HSEsol predicts that trigonal ordered CuIn0.5Ga0.5O2 [P-3m1, No. 164] has a calculated band gap of 1.61 eV.
DFT (PBEsol) predicts that rhombohedral V3TiO6 [R3, No. 146] (biaxial ε_∥ = -0.5%, (0001) plane) has a unit cell dimension a of 4.864 Å, a lattice parameter c of 14.10 Å, a volumetric mass density of 5.115 g/cm3, a ⟨d_NN⟩ of 1.948 Å, a shortest Ti nearest-neighbour distance of 1.939 Å and a distance from Ti to its farthest first-shell neighbor of 2.052 Å.
GW (G0W0@PBE) predicts that hexagonal cadmium monosulfide has a calculated band gap of 2.02 eV. Measurements on it find a band gap of 2.42 eV.
PET-OMat-S (machine-learned potential) gives orthorhombic Ni2PtFe [Pmma, No. 51] (uniaxial [100] strain of +1.2%) an E_strain of 1.389 meV/atom and an axial stress under uniaxial loading (tensile positive) of 2.913 GPa.
DFT (PBEsol) predicts that monoclinic Zn2SiMoO7 [Cm, No. 8] (with the lattice vectors of Cd2SiMoO7) has an electron band mass of 2.78 mₑ.
PET-OMAD-S (machine-learned potential) gives NaCl-type tin antimonide (biaxial ε_∥ = +3%, (001) plane) an atomic volume of 29.6 A^3/atom. In the lab, unstrained SnSb (Fm-3m) shows a volume of 28.79 Å³/atom (diffraction).
DFT (PBEsol) predicts that zinc-blende SnC [F-43m] has a bulk modulus of 134 GPa.
DFT (PBEsol) predicts that ScAl3N4 [Pm-3m] (+1% uniaxial strain along [110]) has an ε_s of 35.5. Experiment gives Sc0.25Al0.75N (alloy, wurtzite, P63mc) a static permittivity of 22 (film, along c, 300 K, capacitance-voltage).
DFT (PBEsol) predicts that GeSi5N8 [Pm] (+2.4% uniaxial strain along [001], other dimensions held) has an E_strain of 7.566 meV/atom and an axial stress under uniaxial loading (tensile positive) of 9.380 GPa.
GFN1-xTB (tight binding) predicts that Pb4SnSe5 [I4/mmm] (+1.5% biaxial strain in the (001) plane) has an E_strain of 10.03 meV/atom and an average in-plane normal stress (+ tensile, − compressive) of 4.077 GPa.
DFT-LDA gives orthorhombic tin(II) oxide (SnO) [Cmce, No. 64] a calculated band gap of 1.27 eV. Experiment gives SnO (P4/nmm) a band gap of 0.7 eV.
HSE06 hybrid DFT gives trigonal GeSi5C6 [P3m1, No. 156] a calculated E_g^dir of 4.117 eV.
DFT (PBE) gives rhombohedral ordered Hf0.25Zr0.75O2 [R-3m, No. 166] a calculated E_g^dir of 3.744 eV.
PBE+D3(BJ) predicts that trigonal MoNbS3Se [P3m1, No. 156] (uniaxial [1-100] strain of +1%) has a unit cell dimension a of 3.280 Å, a lattice parameter c of 12.06 Å, a volumetric mass density of 5.412 g/cm3, a ⟨d_NN⟩ of 2.453 Å, a shortest Se nearest-neighbour distance of 2.534 Å and a distance from Se to its farthest first-shell neighbor of 2.542 Å.
DFT (PBE) gives monoclinic ordered Si0.5Ge0.25Sn0.25 [Cm, No. 8] (uniaxial [100] strain of -3.6%) an atomic volume of 24.7 A^3/atom.
DFT (PBE) gives Cu4SiCO6 [C2] a formation energy of -1.04 eV/atom.
DFT (PBE) gives tetragonal ordered CuGa0.5Al0.5Se2 [I-4, No. 82] (uniaxial [001] strain of -1%) an electron band mass of 0.07 mₑ.
DFT (PBEsol) predicts that trigonal GaSc2N3 [P-3m1, No. 164] (biaxial ε_∥ = +2.4%, (0001) plane) has an atomic volume of 10.9 A^3/atom.
PET-OMat-S (machine-learned potential) gives hafnon (hafnium(IV) silicate) (remark: without LO-TO splitting) a maximum zone-center phonon frequency (no LO-TO splitting) of 991 cm^-1. Experiment gives it a highest zone-centre phonon of 1018 cm⁻¹ (Raman spectroscopy).
r2SCAN meta-GGA predicts that orthorhombic dicalcium cuprate (Ca2CuO3) [Immm, No. 71] has a density of states within about 0.2 eV of the Fermi energy of 0.115 states/eV per atom.
B3LYP predicts that Pb3ZrTi2O9 [P4mm] (+2.25% biaxial strain in the (001) plane, other dimensions held) has a calculated E_g^dir of 4.434 eV.
PBE+D3(BJ) predicts that 1T-niobium(IV) telluride [P-3m1, No. 164] (+3.38% shear, axes [1-100] and [0001]) (remark: without LO-TO splitting) has a maximum zone-center phonon frequency (no LO-TO splitting) of 259 cm^-1. Experimentally, unstrained NbTe2 (monoclinic distorted 1T, C2/m) has a highest zone-centre phonon of 254.1 cm⁻¹ (Raman spectroscopy).
PBE+D3(BJ) predicts that NbSnS4 [P-6m2] has a formation energy of -0.67 eV/atom.
AM05 predicts that tetragonal aurous bromide (AuBr) [I4_1/amd, No. 141] (P = 4 GPa) has an electron band mass of 0.10 mₑ.
r2SCAN meta-GGA gives rhombohedral ordered K0.5Na0.5NbO3 [R3m, No. 160] (+3.6% shear, axes [0001] and [1-100]) (remark: doubtful) a harmonic average of the effective mass of holes over crystal directions of 1.615 mₑ.
revPBE gives Cu2SSe [P3m1] (-3% biaxial strain in the (100) plane) a density of states within about 0.4 eV of the Fermi energy of 0.340 states/eV per atom.
PBE0 predicts that hexagonal Sn3Mg2O8 [P6_3mc, No. 186] has a calculated E_g^dir of 4.314 eV.
DFT (PBEsol) predicts that orthorhombic TiHfPbSrO6 [Pmm2, No. 25] (-3.6% [100] uniaxial strain, lateral dimensions fixed) (remark: doubtful) has an E_strain of 16.32 meV/atom.
MACE-MPA-0 (machine-learned potential) predicts that orthorhombic TiFeBiPbO6 [Imm2, No. 44] (biaxial ε_∥ = -0.5%, (100) plane) has an atomic volume of 14.2 A^3/atom.
HSE06@PBE gives monoclinic ordered W0.75Mo0.25Se1.5Te0.5 [Pm, No. 6] (biaxial ε_∥ = -0.8%, (001) plane) a calculated E_g^dir of 1.354 eV.
DFT (PBEsol) predicts that trigonal MnCd3As2I2 [P3m1, No. 156] (uniaxial [1-100] strain of +1%) (remark: doubtful) has a density of states within about 0.2 eV of the Fermi energy of 0.125 states/eV per atom and a spin polarization P close to the Fermi level of -44.36 %.
r2SCAN meta-GGA predicts that hexagonal FeHfGe [P-62m, No. 189] has a magnetic moment per atom of 0.65 μB/atom.